## CdO (Fm-3m), +1.5% uniaxial strain along [001]
LDA results
remark: without LO-TO splitting
highest phonon wavenumber at q = 0 (without LO–TO splitting): 283 cm⁻¹
lab value: unstrained CdO (rocksalt, Fm-3m): highest zone-centre phonon = 262 cm⁻¹ (infrared measurements)

## Cd3Zn3S2Se4 (P3m1)
PBEsol results
remark: without LO-TO splitting
highest phonon wavenumber at q = 0 (without LO–TO splitting): 319 cm⁻¹

## Hf3GaC (Pm-3m)
PET-OMat-S (machine-learned potential) results
remark: without LO-TO splitting
highest phonon wavenumber at q = 0 (without LO–TO splitting): 614 cm⁻¹

## C10H12N2O8S2 (P-1), under 1 GPa
rVV10 results
remark: without LO-TO splitting
highest phonon wavenumber at q = 0 (without LO–TO splitting): 3193 cm⁻¹

## Au2Pb5 (R-3m)
PBEsol results
remark: without LO-TO splitting
highest phonon wavenumber at q = 0 (without LO–TO splitting): 103 cm⁻¹

## C8H5IN2O6 (P-1)
rVV10 results
remark: without LO-TO splitting
highest phonon wavenumber at q = 0 (without LO–TO splitting): 3135 cm⁻¹

## Ni8Li3ZnGe4 (I4/mmm)
MACE-MPA-0 (machine-learned potential) results
remark: without LO-TO splitting
highest phonon wavenumber at q = 0 (without LO–TO splitting): 440 cm⁻¹

## Hf2TiSiO8 (Cmm2), -3% biaxial strain in the (001) plane, other dimensions held
PBEsol results
remark: without LO-TO splitting
highest phonon wavenumber at q = 0 (without LO–TO splitting): 916 cm⁻¹

## YRu (P63/mmc)
PET-OMat-S (machine-learned potential) results
remark: without LO-TO splitting
highest phonon wavenumber at q = 0 (without LO–TO splitting): 302 cm⁻¹

## Hf3PdCoCuAl3 (P-6)
PET-OMat-S (machine-learned potential) results
remark: without LO-TO splitting
highest phonon wavenumber at q = 0 (without LO–TO splitting): 311 cm⁻¹

## C22H18Cl2N2Pd (P-1)
r2SCAN+D3(BJ) results
remark: without LO-TO splitting
highest phonon wavenumber at q = 0 (without LO–TO splitting): 3205 cm⁻¹

## Hg5Se4Te (P3m1)
Stillinger-Weber (force field) results
remark: without LO-TO splitting
highest phonon wavenumber at q = 0 (without LO–TO splitting): 214 cm⁻¹